Simulation summary

PbO (Cmcm) by HSE06 -> calculated min. direct gap 2.32 eV [observed: PbO (P4/nmm): smallest direct gap 2.84 eV (300 K, optical absorption)]
Ga4Sb2S9 (P-3c1) by HSE06 -> calculated min. direct gap 1.10 eV, mass density 4.38 g cm⁻³, decomposition energy ΔEd (compound minus competing phases) 233 meV atom⁻¹
β-SeO2 by HSE06 -> calculated min. direct gap 5.45 eV
ζ-Nb2O5 by HSE06 -> calculated min. direct gap 4.27 eV, mass density 5.24 g cm⁻³, decomposition energy ΔEd (compound minus competing phases) 20 meV atom⁻¹ [observed: density 5.29 g/cm³ (B, X-ray); Nb2O5 (orthorhombic, Pbam): band gap 3.5 eV]